First-principles data

r²SCAN gives Co10Mn17Si8Sn (No. 139) an average volume per atom of 11.5 A^3/atom. r²SCAN gives Al2WO5 (Pnnm) an average volume per atom of 11.8 A^3/atom. r²SCAN+U gives IrO5V2 (No. 6) an average volume per atom of 10.4 A^3/atom. optB86b-vdW predicts that BiGaO3 (No. 6) has an average volume per atom of 13.2 A^3/atom. r²SCAN predicts that Mo2O6Sr (No. 11) has an average volume per atom of 14.5 A^3/atom. r²SCAN+rVV10 predicts that Bi2Te5W (No. 11) has an average volume per atom of 32.5 A^3/atom. r²SCAN predicts that O18Sr5V6 (No. 12) has an average volume per atom of 11.4 A^3/atom. r²SCAN gives titanium(III) oxide (Ti2O3) (No. 70) an average volume per atom of 10.6 A^3/atom. In experiments on Ti2O3 (R-3c), the volume is 10.53 Å³/atom (diffraction).